PBEsol gives witherite (barium carbonate) a crystallographic density Dx of 4.405 g/cm3, an average distance from each atom to its closest neighbor of 1.580 Å, a cell parameter a of 6.333 Å, a lattice parameter b of 5.292 Å, a unit-cell parameter c of 8.878 Å and a mean bond length between the Ba site and its 12 nearest neighbours of 2.887 Å. Experiment gives it a density of 4.2865 g/cm³ (witherite) and a = 6.428, b = 5.316, c = 8.892 Å (diffraction, on the paper's own axes).

PBEsol gives a 2D slab of ordered WSe₁.₅Te₀.₅ (uniaxially strained in-plane by +1.5%, normal to a shortest lattice vector) an E_strained − E_unstrained of 2.375 meV atom⁻¹ and a σ2D (uniaxial, tensile positive) of 1.670 N/m.

LDA gives BiSbSTe₂ in R3m, No. 160 a lowest optical-branch frequency at the BZ center (negative for an imaginary mode) of 51.50 1/cm.

PBEsol gives ordered Si₀.₅Ge₀.₅ in P-3m1, No. 164 a cell parameter a of 3.904 Å, a unit-cell parameter c of 6.450 Å, a crystallographic density Dx of 3.929 g/cm3 and an average distance from each atom to its closest neighbor of 2.393 Å.

GFN1-xTB (tight binding) gives Co4Ni4Si3Ge in Pm (+1% uniaxial strain along [010]) a mean atomic volume of 11.3 Å^3/atom.

PBE predicts that ordered MoSe₁.₅Te₀.₅ in P3m1, No. 156 (remark: doubtful: it includes the strain energy of another functional's geometry) has a ΔEf of -0.50 eV/atom.

PBE+D3(BJ) gives W2S3Se in P3m1 (+3% uniaxial strain along [11-20], other dimensions held) a computed band gap Eg of 0.72 eV.

PBEsol gives CSi₉ in I-4, No. 82 a lowest optical-branch frequency at the BZ center (negative for an imaginary mode) of 179.5 1/cm.

PBE predicts that K2PtCl6-type rubidium hexachlorotitanate has a cell parameter a of 10.23 Å, a crystallographic density Dx of 2.677 g/cm3 and an average distance from each atom to its closest neighbor of 2.642 Å. As measured, Rb2TiCl6 (Fm-3m) has a = 9.94 Å (K2PtCl6 type (J1_1)) and a density of 2.92 g/cm³ (298 K).

PET-OMat-S (machine-learned potential) gives δ-vanadium nitride a mean atomic volume of 8.8 Å^3/atom. When VN (Fm-3m) is measured, the volume is 8.77 Å³/atom (diffraction).

TPSS predicts that ordered Ga₀.₅In₀.₅N in R-3m, No. 166 has a mean atomic volume of 11.2 Å^3/atom.

PBE gives CoN in F-43m (-3.6% uniaxial strain along [111], other dimensions held) a density of electronic states g(E) within roughly 0.2 eV on either side of the Fermi level of 0.712 states/eV per atom, an average Fermi velocity of 4.973 10⁵ m/s, an E_strained − E_unstrained of 13.49 meV atom⁻¹ and a uniaxial stress (tension positive) of -12.95 GPa.

LDA predicts that SrSe in Fm-3m (+1.2% shear strain between [001] and [110]) (remark: without LO-TO splitting) has a highest optical phonon frequency at Γ of 144 1/cm. In the lab, unstrained SrSe (Fm-3m) shows a zone-centre TO phonon of 141 cm⁻¹.

PBEsol predicts that Li₇Mn₄CoO₁₂ in C2, No. 5 (remark: not the ground state; doubtful) has a distance from Li to its farthest first-shell neighbor of 2.184 Å.

r2SCAN predicts that HfAl in P4/mmm, No. 123 has a bulk elastic modulus of 119 GPa.

PET-OMAD-S (machine-learned potential) gives Mg₃Bi₂ (magnesium bismuthide) in Pn-3m, No. 224 a mean atomic volume of 31.0 Å^3/atom.

LDA predicts that Na₄ZrCO₆ in C2, No. 5 has a conduction-band effective mass of 0.58 m0.

vdW-DF-C09 predicts that K₂TaNbO₆ in P4mm, No. 99 has a mean atomic volume of 12.7 Å^3/atom.

HSE06@PBE gives HfSSe in P2/m, No. 10 a computed lowest direct band-gap energy E_dir of 1.468 eV.

HSE03 gives Al2Se3 in R3 a computed band gap Eg of 1.92 eV. Measurements on Al2Se3 (defect wurtzite, P63mc) find a band gap of 3.1 eV (300 K).

vdW-DF2 gives ordered CoSi₀.₅Ge₀.₅ in P4/mmm, No. 123 (uniaxial strain ε = -1% along [110]) a magnetic moment per atom of 0.31 μ_B/atom.

PBEsol gives MgCrO₄ (magnesium chromate) in I4₁/amd, No. 141 a crystallographic density Dx of 3.470 g/cm3, an average distance from each atom to its closest neighbor of 1.718 Å, a cell parameter a of 6.641 Å, a unit-cell parameter c of 6.088 Å and a mean bond length between the Mg site and its 8 nearest neighbours of 2.255 Å.

PBE predicts that Sr₂ZrPbO₆ in P4/mmm, No. 123 has a crystallographic density Dx of 6.327 g/cm3, an average distance from each atom to its closest neighbor of 2.260 Å, a cell parameter a of 5.946 Å, a unit-cell parameter c of 4.228 Å and a mean bond length between the Sr site and its 12 nearest neighbours of 2.979 Å.

PET-OMat-S (machine-learned potential) predicts that Nb2CN in P-3m1 (+1% biaxial strain in the (0001) plane) (remark: without LO-TO splitting) has a highest optical phonon frequency at Γ of 681 1/cm.

PBEsol gives CoCu₂Al in P4mm, No. 99 a mean atomic volume of 11.5 Å^3/atom.

r2SCAN predicts that a 2D slab of TiSSe (cell parameters taken from ZrSSe) has an electron affinity of 5.63 eV.

r2SCAN predicts that MgZnGe₂O₆ in R3, No. 146 has a conduction-band effective mass of 0.30 m0.

RPBE predicts that GeSi₂N₄ in Pm, No. 6 (uniaxial strain ε = +3% along [010]) has a computed lowest direct band-gap energy E_dir of 3.725 eV.

PBE+D3(BJ) predicts that VSnS₄ in C2/m, No. 12 has a mean atomic volume of 19.5 Å^3/atom.

PBE gives LiSbO₂ in Pmma, No. 51 (+1% biaxial strain parallel to (001)) a mean atomic volume of 14.4 Å^3/atom.

PBE+D3(BJ) gives WMoS₂Se₂ in P3m1, No. 156 (-1.2% biaxial strain parallel to (0001)) a cell parameter a of 3.176 Å, a unit-cell parameter c of 24.94 Å, a crystallographic density Dx of 7.649 g/cm3, an average distance from each atom to its closest neighbor of 2.451 Å, a shortest center-to-vertex distance in the Mo coordination polyhedron of 2.397 Å and a distance from Mo to its farthest first-shell neighbor of 2.517 Å.

PBE+D3(BJ) predicts that Mo₂SSe₂Te in P3m1, No. 156 (pressurized to 2 GPa) has a lowest optical-branch frequency at the BZ center (negative for an imaginary mode) of 37.88 1/cm.